With DFT (LDA), we obtain for MgCd2SSe2 [Immm] a volume of 21 Å³ per atom. With vdW-DF-cx, we obtain for Sn2PdCu5 [I4/mmm] (remark: doubtful: it includes the strain energy of another functional's geometry) an energy of mixing from Pd3Sn and Cu3Sn in the Pm-3m structure of -10.86 meV/atom. Calculations on potassium phosphide [P63/mmc] (+2.4% (0001) biaxial strain) with vdW-DF-cx yield an energy relative to the unstrained cell of 4.805 meV/atom and a mean in-plane stress, positive in tension of 0.889 GPa. With DFT (LDA), we obtain for sodium nitrite [Imm2] a theoretical band gap of 2.3 eV. In experiments on NaNO2 (Imm2), the optical gap is 3.14 eV (293.15 K, optical absorption edge). Calculations on Cd3MgSeTe3 [R3m] with r2SCAN+D4 yield a mean electron effective mass of 0.12 electron masses. Calculations on BaFe2Se4 [I4/m] with DFT (r2SCAN) (remark: not the ground state) yield a formation energy of -0.9 eV per atom. Calculations on ordered Mg0.6Zn0.4O [C2/m] with rigid-ion Morse (force field) yield a volume of 9 Å³ per atom. Calculations on LiNa2SbSe4 [I-4] (same cell size and shape as Na2LiPSe4) with AM05 yield a theoretical band gap of 1.3 eV. With PET-OMat-S (machine-learned potential), we obtain for Pt7Co [Fm-3m] (remark: without LO-TO splitting) a highest zone-center phonon frequency of 193 cm⁻¹. With DFT (r2SCAN), we obtain for InRhMn2 [F-43m] (same cell size and shape as Mn2CoIn) a density of states within about 0.2 eV of the Fermi level of 0.243 states/eV per atom, a mean Fermi velocity of 7.291 10⁵ m/s, a spin polarisation near the Fermi level of 60.66 % and a largest spin moment on one atom of 3.964 μB. With DFT (r2SCAN), we obtain for Au5Ta [C2/m] a density of 18.30 g/cm³, a mean distance to the nearest neighbour of 2.818 Å, a lattice constant a of 9.216 Å, a lattice constant b of 3.639 Å, a lattice constant c of 6.673 Å and a β of the conventional cell of 109.1 °. With DFT-PBEsol, we obtain for Zn2CaSe3 [P3m1] a lowest optical phonon at the zone centre (negative if imaginary) of 19.70 cm⁻¹, a mean electronic relative permittivity of 6.386 and a long-wavelength refractive index (mean over directions) of 2.527.